Calculated properties

## Ta (P6/mmm)
DFT-r2SCAN results
mean atomic volume: 18.7 Å^3/atom
expt.: Ta (P-421m): volume 18.44 Å³/atom (295 K, diffraction)

## Ca₂Y₆SbSe₇ (P6₃/mmc, no. 194)
DFT-r2SCAN results
mean atomic volume: 25.2 Å^3/atom

## BiZnAlSe₄ (P4/nnc, no. 126)
r²SCAN+rVV10 results
mean atomic volume: 24.5 Å^3/atom

## Sc4SbSeBr4 (P2/c)
DFT-r2SCAN results
mean atomic volume: 26.4 Å^3/atom